Simulation summary

Task: estimate the rev-vdW-DF2 result for tetragonal Cu3Ba2O4Br2 (space group I4/mmm).
Answer: formation energy per atom -1.54 eV atom⁻¹

Task: estimate the PBE result for orthorhombic AgCa2Si3 (space group Fmmm).
Answer: volume 21.7 Å³ per atom
In the lab, it shows a volume of 21.55 Å³/atom (diffraction).

Task: estimate the r2SCAN+D4 result for rhombohedral NpOF3 (space group R3m).
Answer: crystal density 6.47 g/cc and formation energy with respect to competing phases 52 meV/atom

Q: What does PBE give for Lu2Pt2Sn (space group P42/mnm)?
A: The crystal density is 13.39 g/cc, the formation energy with respect to competing phases is 28 meV/atom, the atomization energy per atom is 5.61 eV atom⁻¹ and the density of states at the Fermi level is 0.47 per eV per atom.